Formula & Space group & Case & Theory & Remark & net magnetization [μB/atom] & experiment \\
\hline
MnFePd6 & P4/mmm & - & PBE & - & 1.1 & - \\
rhombohedral perovskite lanthanum manganese oxide & - & ferromagnetic order & HSE06 & - & 0.8 & - \\
Zr3NiSi3 & C2/m & - & PBE & - & 0.0 & - \\
CsVBr$_{3}$ & P6$_{3}$/mmc, No. 194 & ferromagnetic (0001) planes stacked antiferromagnetically & PBE & - & 0.0 & - \\
SrCoO$_{3}$ (strontium cobaltate) & Pm$\bar{3}$m, No. 221 & in the SrSnO$_{3}$ lattice & PBEsol & - & 0.7 & unstrained SrCoO3 (cubic perovskite, Pm-3m): saturation moment per atom = 0.5 μB \\
NaTi$_{2}$VF$_{11}$ & C2/m, No. 12 & - & PBE+U & - & 0.2 & - \\
Ca$_{2}$TiRuO$_{6}$ & P4/mmm, No. 123 & - & r2SCAN+rVV10 & - & 0.2 & - \\
FePd & Pm-3m & - & r2SCAN & not the ground state & 1.8 & Fe0.5Pd0.5 (alloy, Fm-3m): saturation moment per atom = 1.586 μB \\
Ni2In-type Mn$_{2}$Sn & P6$_{3}$/mmc, No. 194 & uniaxial strain ε = -1% along [1$\bar{1}$00] & PBE & - & 2.0 & unstrained Mn2Sn (P63/mmc): saturation moment per atom = 0.9 μB \\
RbPtNiF$_{5}$ & Imma, No. 74 & - & PBE+U & - & 0.0 & - \\
CrFeAs$_{2}$ & Pmc2$_{1}$, No. 26 & - & SCAN & - & 0.9 & - \\
Ni$_{3}$GeO$_{5}$ & P4/nmm, No. 129 & - & r2SCAN & - & 0.0 & - \\